DFT results

Within DFT-LDA, the (11-20) surface of NaTiAsCl (R3m) (5.2 Å film) is found to have a work function φ of 3.98 eV.
Within GGA-PBE, the (100) surface of Ni2CuSn (Ama2) (6.5 Å film) is found to have a N(E) within ~0.2 eV of EF of 0.705 states/eV per atom.
F substituting for O (site 4 of 4) in Re3MoO12 (P4/mmm) (1 in 24) was studied in r2SCAN meta-GGA, where its substitutional energy equals -1.08 eV.
trigonal ZrMoSe₂Te₂ (P3m1, #156) was studied in MS2, where its N(E) within ~0.4 eV of EF equals 0.408 states/eV per atom.
Within DFT-LDA, V_Hf× in trigonal HfZrTiSe₆ (P3m1, #156) (supercell size: 36 atoms) (remark: doubtful: the average over energy may be far from the value at the Fermi level itself, and can even change the other way) is found to have a N(E) within ~0.4 eV of EF of 0.426 states/eV per atom.
Within GGA-PBE, orthorhombic Ga₃As₂Sb (Imm2, #44) is found to have a cell volume per atom of 25.7 Å^3/atom.
A sheet of PdNb2S6 (C2/m) (2 layers) was studied in DFT-LDA, where its N(E) within ~0.2 eV of EF equals 0.159 states/eV per atom.
Ge substituting for Al (next to 8 Al and 4 Mo) in NbMoAl6 (P4/mmm) (1 in 24) was studied in r2SCAN meta-GGA, where its N(E) within ~0.4 eV of EF equals 0.360 states/eV per atom.
Within r2SCAN meta-GGA, monoclinic Nb₈As₃P₅ (Cm, #8) is found to have a N(E) within ~0.4 eV of EF of 0.239 states/eV per atom.
The (11-20) surface of Sn2CGe (R3m) (5.9 Å film) was studied in DFT-LDA, where its E_vac − E_VBM equals 4.47 eV.
Within GGA-PBEsol, Cd_In in chalcopyrite CuInSe₂ (I4̄2d, #122) (1-in-8 replacement) is found to have an a-axis length of 5.745 Å, a c lattice constant of 11.65 Å, an average bond length at the dopant site (4 nearest neighbors) of 2.619 Å and a relative change in mean atomic volume of -0.330 %.
tetragonal MgGaN (P4/nmm, #129) was studied in GGA-PBEsol, where its calculated Eg equals 0.00 eV.
fcc Cd (001) (d_slab = 13.5 Å) was studied in GGA-PBE, where its surface energy γ equals 0.48 J/m2. In experiments on Cd (phase not stated), the mean surface energy is 0.675 J/m² (563 to 573 K).
A neutral C vacancy in Ge7C (P3m1) (32-atom cell, C-rich) was studied in PET-MAD-S 1.6 (machine-learned potential), where its E_form equals -1.36 eV.
Within GGA-PBEsol, cubic spinel CuRh₂O₄ (remark: doubtful) is found to have a N(E) within ~0.4 eV of EF of 0.643 states/eV per atom and a spin polarisation near the Fermi level of -27.70 %.
V_P× (site 1 of 2) in trigonal Ga₂NP (P3m1, #156) (supercell size: 32 atoms) was studied in r2SCAN meta-GGA, where its average outward breathing displacement of the defect's nearest neighbours equals -0.109 Å and its displacement d_max of the most displaced host atom equals 0.501 Å.
Within DFT-LDA, rhombohedral InAlO₃ (R32, #155) (remark: doubtful) is found to have a hole effective mass (harmonic mean over directions) of 1.677 m₀.
trigonal WSSe (P3̄m1, #164) was studied in DFT-LDA, where its calculated Eg^dir equals 1.694 eV. In experiments on WSSe (alloy, P63/mmc), the optical gap is 1.77 eV (1 layer, micro-photoluminescence peak).
The (100) surface of BaZnPF (P4/nmm) (4.2 Å film) was studied in GGA-PBE, where its ⟨dNN⟩ equals 2.478 Å, its separation of the film's two opposite outermost atomic planes equals 2.386 Å and its closest atom–atom distance equals 2.400 Å.
monoclinic SnSi₃CGe₃ (Cm, #8) was studied in PET-OMAD-S (machine-learned potential), where its bulk modulus K equals 89 GPa.
Within SevenNet-0+D3(BJ) (machine-learned potential), P_O (site 2 of 4) in trigonal MgZn₃O₄ (P3m1, #156) (1-in-16 replacement) is found to have a substitutional energy of 4.34 eV.
Within AM05, MoNi4 (I4/m) is found to have a calculated Eg of 0.00 eV. In experiments on it, the band gap is 0 eV (metallic, no gap).
Within GGA-PBEsol, orthorhombic Sn₂S₃Se (110) (Imm2, #44) (d_slab = 15.7 Å) is found to have a ⟨dNN⟩ of 2.562 Å, a separation of the film's two opposite outermost atomic planes of 13.86 Å and a closest atom–atom distance of 2.475 Å.
orthorhombic Sr₂Ca₂SnGe (Pmn2₁, #31) was studied in HSE06 hybrid DFT, where its calculated Eg equals 0.71 eV.